Simulation summary

* ZrWSi [Ima2]: PBEsol lattice parameter along the a axis 5.101 angstrom, lattice parameter b 6.236 angstrom, cell length c 6.145 angstrom, ρ 10.30 g/cm3, mean NN distance 2.608 angstrom
* Ag2BiPO6 [#146], under uniaxial strain of -1.2% in the [0001] direction: LDA lattice parameter along the a axis 5.281 angstrom, cell length c 14.92 angstrom, ρ 7.628 g/cm3, mean NN distance 1.864 angstrom, smallest first-neighbour distance of silver 2.197 angstrom, longest Ag–neighbour distance in the first coordination sphere 2.404 angstrom
* Nd2Zn3Tl3 [Pmmm], +0.8% biaxial strain in the (010) plane: PBE lattice parameter along the a axis 4.554 angstrom, lattice parameter b 4.673 angstrom, cell length c 9.464 angstrom, ρ 9.052 g/cm3, mean NN distance 3.226 angstrom, smallest first-neighbour distance of zinc 3.191 angstrom
* Hf3ZrO8 (hafnium zirconium oxide) [#121], under uniaxial strain of +1% in the [001] direction: PBEsol lattice parameter along the a axis 5.030 angstrom, cell length c 10.39 angstrom, ρ 9.536 g/cm3, mean NN distance 2.055 angstrom, smallest first-neighbour distance of hafnium 2.050 angstrom, longest Hf–neighbour distance in the first coordination sphere 2.055 angstrom
* Ni2AsBi [#187], +1.5% biaxial strain parallel to (0001): PBEsol lattice parameter along the a axis 3.870 angstrom, cell length c 5.096 angstrom, ρ 10.08 g/cm3, mean NN distance 2.466 angstrom, smallest first-neighbour distance of arsenic 2.526 angstrom, longest As–neighbour distance in the first coordination sphere 2.526 angstrom
* Ba3B6Ge2O16 [P-1], +2% biaxial strain in the (001) plane: PBEsol lattice parameter along the a axis 5.198 angstrom, lattice parameter b 7.798 angstrom, cell length c 8.580 angstrom, ρ 4.423 g/cm3, mean NN distance 1.607 angstrom, smallest first-neighbour distance of oxygen 1.347 angstrom
* GaAl3N4 [Cm], +1% biaxial strain in the (001) plane: PBEsol lattice parameter along the a axis 11.56 angstrom, lattice parameter b 3.162 angstrom, cell length c 5.401 angstrom, ρ 3.963 g/cm3, mean NN distance 1.903 angstrom, smallest first-neighbour distance of gallium 1.940 angstrom
* WMoN2 [P63/mmc]: PBE lattice parameter along the a axis 2.852 angstrom, cell length c 11.51 angstrom, ρ 12.60 g/cm3, mean NN distance 2.176 angstrom
* InAu7O4 (indium gold oxide) [#12], +2% biaxial strain parallel to (100): PBE (remark: doubtful) lattice parameter along the a axis 6.979 angstrom, mean NN distance 2.112 angstrom, smallest first-neighbour distance of oxygen 2.065 angstrom, longest O–neighbour distance in the first coordination sphere 2.119 angstrom
* Ge4SSe3 [#6], at 2 gigapascals: rev-vdW-DF2 lattice parameter along the a axis 4.237 angstrom, lattice parameter b 3.821 angstrom, cell length c 10.65 angstrom, ρ 5.387 g/cm3, mean NN distance 2.533 angstrom
* WSeS [#187], -2.4% biaxial strain parallel to (0001): PBE+D3(BJ) lattice parameter along the a axis 3.139 angstrom, cell length c 25.16 angstrom, ρ 9.125 g/cm3, mean NN distance 2.449 angstrom, smallest first-neighbour distance of selenium 2.514 angstrom, longest Se–neighbour distance in the first coordination sphere 2.520 angstrom
* Co2PtPd [Pmmm], spins alternating (001) planes: PBE lattice parameter along the a axis 2.706 angstrom, lattice parameter b 3.668 angstrom, cell length c 5.389 angstrom, ρ 13.02 g/cm3, mean NN distance 2.642 angstrom
* Er2Fe8Co13B6 (erbium iron cobalt boride) [#225]: PBE lattice parameter along the a axis 10.72 angstrom
* Ag5Pb2O6 [P-31m]: PBE lattice parameter along the a axis 6.056 angstrom, cell length c 6.503 angstrom, ρ 8.440 g/cm3, mean NN distance 2.184 angstrom, smallest first-neighbour distance of lead 2.281 angstrom, longest Pb–neighbour distance in the first coordination sphere 2.281 angstrom [measured: a = 5.932, c = 6.41 Å (hexagonal layered, Kagome silver layers, powder, diffraction)]
* SnAl2HfO6 [P4/mmm], at 6 GPa: PBE lattice parameter along the a axis 3.676 angstrom, cell length c 7.440 angstrom, ρ 7.384 g/cm3, mean NN distance 1.982 angstrom
* IrCo3Si4 (iridium cobalt silicide) [#146]: PBEsol lattice parameter along the a axis 6.342 angstrom, cell length c 7.795 angstrom, ρ 8.833 g/cm3, mean NN distance 2.326 angstrom